First-principles data

At the DFT (PBEsol) level, Sc_Ti (site 2 of 2) in ordered TiSi0.75Ge0.25 (space group Fmmm) (1 in 16) shows a substitution energy of 0.2 eV. Experimentally, SnO2 (P42/mnm) has an ionisation energy of 8.6 eV. At the DFT (PBEsol) level, the (001) face of pyrite-type tin dioxide (10.2 Å film) shows a VBM depth below vacuum of 7.4 eV. At the DFT (PBEsol) level, the (101) face of Co2B (dicobalt boride) (space group I4/mcm) (6.4 Å film) shows a N(E) within ~0.2 eV of E_F of 1.225 states/eV per atom, a spin polarization near E_F of -58.95 % and a largest on-site spin moment of 1.239 Bohr magnetons. In the lab, Mg0.5Zn0.5O (alloy, P63mc) shows a band gap of 4.5 eV (film). At the DFT-LDA level, the (10-10) face of ordered Mg0.5Zn0.5O (space group R-3m) (3.5 Å film) shows a theoretical smallest valence-to-conduction band gap at the same k-point of 1.589 eV. At the PW91 level, CrAu4 (space group I4/m) shows a magnetization M of 0.8 Bohr magnetons per atom. According to DFT (PBE), ordered Si1.5Ge1.5N4 (space group C2) has a mean atomic volume of 11 Å³ per atom. According to DFT (PBE), the (001) surface of Pd2SiGe (space group P21) (21.4 Å film) has a mean nearest-neighbour distance of 2.467 Å, a slab thickness between the outermost nuclei of 20.27 Å and a smallest interatomic separation of 2.370 Å. At the DFT (PBEsol) level, Si substituting for N (site 2 of 3) in B4N3P (space group Cm) (1 in 15) shows a N(E) within ~0.4 eV of E_F of 0.082 states/eV per atom. At the DFT (PBE) level, O substituting for As in TaNbAsP (space group Pc) (25% O) shows a theoretical energy separation between the highest filled and lowest empty states of 0.000 eV. According to DFT (PBE), ordered In0.75Ga0.25N (space group P-43m) has a ρ_calc of 6.539 g/cc, a mean nearest-neighbour distance of 2.068 Å, a lattice parameter along the a axis of 4.924 Å, a mean bond length at the Ga site for 4-fold coordination of 2.001 Å and a mean bond length at the In site for 4-fold coordination of 2.179 Å. According to DFT (PBEsol), the (010) face of ordered In0.5Sc0.5N (space group Cm) (7.1 Å film) has a mean nearest-neighbour distance of 2.052 Å, a slab thickness between the outermost nuclei of 5.337 Å and a smallest interatomic separation of 1.967 Å. According to DFT (PBEsol), the (11-20) surface of NaBiS2 (space group R-3m) (6.0 Å film) has an electron affinity of 4.0 eV.